DFT results

| Formula | Space group | Case | Method | Remark | Result | measured |
|---|---|---|---|---|---|---|
| MgCdZn3O5 | R3m | - | SevenNet-0 (machine-learned potential) | - | bulk modulus B0 116 GPa | - |
| tetragonal TlInTe2 | I4/mcm | - | PET-OMat-S (machine-learned potential) | - | ΔHf -0.4 eV atom⁻¹ | - |
| BaSrCl4 | P4/mmm | (101) surface, 8.2 Å film | DFT-PBE | doubtful: it includes the strain energy of another functional's geometry | surface energy σ 0.1 J/m² | - |
| (10-10) wurtzite BN surface | - | 11.1 Å film | revTPSS | doubtful: it includes the strain energy of another functional's geometry | surface energy σ 2.1 J/m² | - |
| (010) FeNiB surface | Ima2 | 7.5 Å film | MACE-MPA-0 (machine-learned potential) | - | surface energy σ 3.0 J/m² | - |
| Bi3SbTe6 | Pm | two-dimensional structure, 1 layer | PBEsol+D3 | - | E_vac − E_VBM 5.3 eV | - |
| Li3NbS2Te2 | Cmm2 | - | DFT-PBE | - | computed largest gap near EF 1.177 eV; computed HOMO-LUMO energy gap ΔEHL 1.177 eV | - |
| MgSn2ZnO4 | Cmmm | - | DFT (r2SCAN) | - | ρ_calc 5.922 g cm⁻³; mean NN distance 2.143 angstrom; cell parameter a 6.518 angstrom; b 10.42 angstrom; unit-cell edge length c 3.230 angstrom; mean bond length at the Mg site for 6-fold coordination 2.284 angstrom | - |
| C | R-3m | two-dimensional structure, 4 layers | DFT-PBEsol | - | work function φ 4.4 eV | C (graphene, P63/mmc): work function 4.34 eV (monolayer, film) |
| 3R-NbS2 | R3m | Sb(Nb), 25% Sb | DFT (r2SCAN) | - | electronic density of states near the Fermi level (within about 0.4 eV) 0.390 states/eV per atom | - |
| CdF2 | I4/mmm | O substituting for F, under -1.2% of biaxial strain in the (001) plane, 4.17% O | HSE06@PBE | - | computed HOMO-LUMO energy gap ΔEHL 2.533 eV; total magnetization of the cell 1 Bohr magnetons; largest on-site spin moment 0.440 Bohr magnetons | - |
| coloradoite (HgTe) | - | (110) surface plane, 13.8 Å film | r²SCAN+D4 | - | electron affinity (EA) 4.5 eV | HgTe (F-43m): electron affinity 5.5 eV |
| Ge5SiN8 | I-4 | Bi substituting for Ge (site 2 of 2), 1 in 10 | DFT (LDA) | doubtful | computed largest gap near EF 0.449 eV | - |
| InTe | - | slab cut parallel to the (001) plane, about 9 Å thick, with Ga for the outermost In | DFT (r2SCAN) | doubtful | work function φ 4.5 eV | - |
| LaSi2TaO8 | I-4m2 | In substituting for Si (site 2 of 2), 1 in 6 | DFT-PBE | - | computed largest gap near EF 2.145 eV; computed HOMO-LUMO energy gap ΔEHL 0.000 eV | - |
| RuNi | R-3m | - | DFT-PBE | - | cell parameter a 2.620 angstrom; unit-cell edge length c 12.60 angstrom; ρ_calc 10.62 g cm⁻³; mean NN distance 2.588 angstrom; shortest interatomic distance 2.588 angstrom | - |
| (100) Ga2PAs surface | P-4m2 | 13.7 Å film | DFT-PBEsol | - | surface energy σ 0.8 J/m² | - |
| MoTeSe | C2/m | - | rev-vdW-DF2 | - | computed direct gap Eg,dir 1.025 eV | - |
| wurtzite AlAs | P63mc | neutral As vacancy, 36-atom cell | HSEsol | - | total magnetization of the cell 1 Bohr magnetons; largest on-site spin moment 0.129 Bohr magnetons | - |
| CdSe | - | slab cut parallel to the (10-10) plane, about 15 Å thick, with Te for the outermost Se | DFT-PBEsol | - | electron affinity (EA) 4.5 eV | - |
| RuRhAl2 | P4/mmm | Mn(Ru), 25% Mn | DFT-PBEsol | - | cell parameter a 2.977 angstrom; unit-cell edge length c 5.928 angstrom; mean dopant-site bond length (CN = 8) 2.604 angstrom; per-atom volume change ΔV/V0 -0.053 % | - |
| (311) NiCu2 surface | Fm-3m | 11.4 Å film | DFT-PBEsol | - | surface energy σ 1.8 J/m² | - |
| MgSn2GeO4 | Pm | neutral Ge-on-Sn antisite (site 2 of 2), 32-atom cell | rVV10 | - | average nearest-neighbor outward relaxation at the defect site -0.046 angstrom; largest atomic shift in the host crystal 0.132 angstrom | - |
| α-quartz GeO2 | P3221 | Bi(Ge), 16.7% Bi | DFT-PBEsol | - | cell parameter a 5.018 angstrom; unit-cell edge length c 6.045 angstrom; mean dopant-site bond length (CN = 4) 2.133 angstrom; per-atom volume change ΔV/V0 6.463 % | - |
| Ga3PAsSb | P3m1 | neutral P(Ga) (next to 1 P and 3 Sb), 24-atom cell, from the pure elements | DFT (LDA) | doubtful: it includes the strain energy of another functional's geometry | defect formation energy 1.5 eV | - |
| (111) CaF2 surface | Fm-3m | 9.2 Å film | DFT-PBEsol | - | electron affinity (EA) 1.2 eV | - |
| In4GaAs2Sb3 | Cm | neutral Vac(In) (next to 1 As and 3 Sb), 30-atom cell | DFT (LDA) | doubtful: the moment doesn't fit the electron count, so bands are partly filled on this k-mesh | total magnetization of the cell 0.552 Bohr magnetons; largest on-site spin moment 0.137 Bohr magnetons | - |
| SnGe | Fmmm | - | DFT-PBE | - | computed band gap 0.0 eV | - |
| HfTe2 | P-3m1 | neutral Li(i), under +1.2% of biaxial strain in the (0001) plane, 27-atom cell, Te-rich | PBE+D3(BJ) | - | defect formation energy -1.3 eV | - |
| PbSn3O8 | Cmmm | neutral Vac(Sn) (site 2 of 2), 24-atom cell | DFT-PBE | - | computed largest gap near EF 0.208 eV; computed HOMO-LUMO energy gap ΔEHL 0.000 eV | - |
| (001) AgTcO4 surface | I41/a | 11.1 Å film | DFT (LDA) | - | mean NN distance 1.831 angstrom; separation of the film's two opposite outermost atomic planes 10.26 angstrom; shortest interatomic distance 1.703 angstrom | - |
| (100) rutile IrO2 surface | - | 9.0 Å film | DFT-PBE | - | electronic density of states near the Fermi level (within about 0.2 eV) 0.707 states/eV per atom | - |